GaV3Ta3Ge [R3]
functional: DFT (r2SCAN)
N(E) within ~0.2 eV of EF: 1.399 states/eV per atom

HgPbSSe [P4/mmm]
functional: DFT (r2SCAN)
N(E) within ~0.2 eV of EF: 0.243 states/eV per atom
⟨vF⟩: 6.373 10⁵ m/s

Al3VN [Pm-3m]
functional: revPBE
N(E) within ~0.2 eV of EF: 0.771 states/eV per atom
electron spin polarization in an energy window around EF: -91.94 %
maximum site-projected spin moment: 0.886 μ_B

ZrN [P6_3/mmc], in the NbN lattice
functional: LAK
N(E) within ~0.2 eV of EF: 0.319 states/eV per atom
⟨vF⟩: 5.018 10⁵ m/s

delta-NbN, in the ZrN lattice
functional: DFT (PBEsol)
N(E) within ~0.2 eV of EF: 0.534 states/eV per atom
G_VRH: 98.18 GPa
Hill Young's modulus EH: 251.4 GPa
elastic modulus C11: 395.2 GPa
elastic modulus C12: 88.59 GPa
elastic modulus C44: 72.28 GPa
observed: unstrained NbN (Fm-3m): shear modulus 165 GPa (Voigt average of elastic constants measured by neutron scattering), Young's modulus 400 GPa (sound velocity), C11 608 GPa (295 K, neutron scattering), C12 134 GPa (295 K, neutron scattering), C44 117 GPa (295 K, neutron scattering)

PdPtGe2 [P2_1/m], uniaxial strain ε = +1.5% along [010]
functional: DFT (LDA)
N(E) within ~0.2 eV of EF: 0.261 states/eV per atom

Cd6HfCa [P4/mmm], uniaxial strain ε = -1.6% along [100]
functional: DFT (PBEsol)
N(E) within ~0.2 eV of EF: 0.572 states/eV per atom
energy difference ΔE with respect to the unstrained lattice: 2.067 meV per atom
uniaxial stress (tension positive): -1.687 GPa

InBAsP [Pmm2]
functional: DFT (PBEsol)
N(E) within ~0.2 eV of EF: 0.264 states/eV per atom
G_VRH: 26.61 GPa
Hill Young's modulus EH: 72.54 GPa

AgCu2In [F-43m]
functional: RPBE
N(E) within ~0.2 eV of EF: 0.265 states/eV per atom
⟨vF⟩: 12.90 10⁵ m/s

CuPt-ordered In2AsSb [R3m], biaxially strained by +1.6% in the (11-20) plane, cell otherwise fixed
functional: DFT (PBEsol)
remark: doubtful
N(E) within ~0.2 eV of EF: 0.040 states/eV per atom

FeB-type CuY
functional: DFT (r2SCAN)
N(E) within ~0.2 eV of EF: 0.661 states/eV per atom

Hf4CN3 [I4/mmm], under an applied pressure of 16 GPa
functional: DFT (PBEsol)
N(E) within ~0.2 eV of EF: 0.246 states/eV per atom